Computed values

In3GaAlP5 (space group R3m), (11-20) surface, 6.1 Å film by SevenNet-0 (machine-learned potential) -> surface energy 0.6 J/m2
VWN2 (space group #44), (100) surface, film thickness 4.2 Å by PBEsol -> work function 4.2 eV
aluminum tantalate (space group #13), (001) surface, film thickness 7.3 Å by CHGNet 0.3.0 (machine-learned potential) -> surface energy 1.1 J/m2
Hf2Nb2C2PN (space group #139) by PBEsol -> transverse speed of sound in a polycrystal 3.853 km/s, elastic Debye temperature 545.6 K
HfSSe (space group #156), two-dimensional crystal, 4 ML by LDA (remark: doubtful) -> electron affinity 5.2 eV
GeSc2Te4 (space group #119), (100) surface, film thickness 11.7 Å by HSE06 -> electron affinity 4.0 eV
ordered InP0.25As0.75 (space group #25) by PET-OMAD-S (machine-learned potential) -> bulk modulus 56 GPa
Zr2Ni2In (space group #127), (100) surface, film thickness 10.8 Å by PBE -> work function 3.7 eV
ordered Al0.375Ga0.625As (space group #8) by r²SCAN -> formation energy -0.5 eV/atom
CuPt (space group P4/mmm), (110) surface, 5.9 Å film by PBE -> work function 5.2 eV
ordered Zr0.75Ti0.25O2 (space group #121), H_{i} (q = 0) defect, 24-atom supercell by LAK -> net spin moment of the cell 1 μB, largest spin moment on one atom 0.639 μB
calcium magnesium nitride (space group #164) by PBE -> mean electronic relative permittivity 5.841, long-wavelength refractive index (mean over directions) 2.417, birefringence (extraordinary less ordinary index) 0.109
strontium titanate (space group #38), Nb_{Ti} defect, 25% Nb doping by AM05 -> computed widest gap near the Fermi level 2.014 eV, computed gap between filled and empty levels 0.000 eV [measured: undoped SrTiO3 (Pm-3m): band gap 3.2 eV (powder, photoelectrochemical photocurrent spectrum)]
In3GaAl2P2As4 (space group Pm) by PBEsol -> mean distance from Ga to its 4 nearest neighbours 2.446 Å, mean distance from In to its 4 nearest neighbours 2.580 Å
ordered W0.25Mo0.75N (space group #164), O_{N} defect (next to 6 Mo), 25% O doping by r²SCAN -> density of states within about 0.4 eV of the Fermi level 0.499 states/eV per atom
RhCo (space group #166), (11-20) surface, film thickness 9.1 Å by PBE -> density of states within about 0.2 eV of the Fermi level 1.485 states/eV per atom, spin polarisation near the Fermi level -26.87 %, largest spin moment on one atom 1.941 μB
chromium(III) chloride (space group #153), two-dimensional crystal, 2 ML by LDA -> computed band gap 1.5 eV [measured: CrCl3 (phase not stated): band gap 1.6 eV (film, MBE-grown monolayer, scanning tunnelling spectroscopy)]
MgCdZnTe3 (space group #156) by PET-OMat-S (machine-learned potential) -> volume 33 Å³/atom
AgCuF4 (space group #14) by PBE -> formation energy -1.3 eV/atom
ordered Sn0.125Si0.375Ge0.5 (space group #38), -2.4% biaxial epitaxial strain on (010), i.e. {110} referred to the cubic parent cell by PBE -> lattice constant a 3.969 Å, lattice constant b 8.234 Å, lattice constant c 11.26 Å
tetragonal γ-lithium aluminate by PBEsol -> formation energy -2.8 eV/atom [measured: formation enthalpy -1188.7 kJ/mol (γ, 298.15 K, solution calorimetry)]
MnFePtNi (space group #99), Ag_{Fe} defect, substituted fraction x = 1/8 by LDA -> density of states within about 0.4 eV of the Fermi level 0.997 states/eV per atom, spin polarisation near the Fermi level -3.19 %, net spin moment of the cell 3.765 μB, largest spin moment on one atom 2.901 μB
MnBi2Se2Te2 (space group P1) by PBE+D3(BJ) -> largest spin moment on one atom 4.147 μB
PdNi (space group #164), (10-10) surface, film thickness 9.2 Å by MACE-MPA-0 (machine-learned potential) -> surface energy 1.4 J/m2